M'-YTaO4 (P2/c); HSE06 hybrid DFT; energy of formation -3.45 eV per atom [experimental value: formation enthalpy -2067 kJ/mol (M' monoclinic, powder, 298 K, oxide melt solution calorimetry with literature oxide enthalpies)]
Ga5AlN5P (P1); PET-OMat-S+D3(BJ) (machine-learned potential); energy of formation -0.58 eV per atom
La2Rh2Bi (P4/mbm); HSE06 hybrid DFT (remark: doubtful: it includes the strain energy of another functional's geometry); energy of formation -0.95 eV per atom
TaTe5 (Cmcm), nanosheet, layer number N = 1; HSE06+D3(BJ) (remark: doubtful: it includes the strain energy of another functional's geometry); energy of formation 0.01 eV per atom
Co2AlSi (Fm-3m); BEEF-vdW (remark: doubtful: it includes the strain energy of another functional's geometry); energy of formation -0.55 eV per atom
InYI6 (C2); DFT-LDA (remark: doubtful: it includes the strain energy of another functional's geometry); energy of formation -1.36 eV per atom
Cr3KCs2Te6 (C2/m); WC (remark: doubtful: it includes the strain energy of another functional's geometry); energy of formation -0.49 eV per atom
Ir7Ru9 (P3m1); SevenNet-0 (machine-learned potential); energy of formation 0.03 eV per atom
WMoB (P4/mbm); BEEF-vdW (remark: doubtful: it includes the strain energy of another functional's geometry); energy of formation -0.30 eV per atom
PbAt2 (P63mc), sheet, 1 layer; r²SCAN+rVV10; energy of formation -0.75 eV per atom
Sn6CuAu3Pd2 (C2/m); DFT (PBEsol); energy of formation -0.31 eV per atom
ZrSeTe (P63mc), sheet, 1 layer; rVV10; energy of formation -0.96 eV per atom
Ca4CdCu3O8 (I4/mmm); MACE-MPA-0 (machine-learned potential); energy of formation -1.89 eV per atom
Sc2Ir (Fd-3m); DFT-LDA (remark: doubtful: it includes the strain energy of another functional's geometry); energy of formation -0.76 eV per atom
Cr3V3Ge2 (R32); r2SCAN meta-GGA; energy of formation -0.21 eV per atom
ordered Zn0.25Hg0.75Se (Cm); DFT (PBEsol); energy of formation -0.30 eV per atom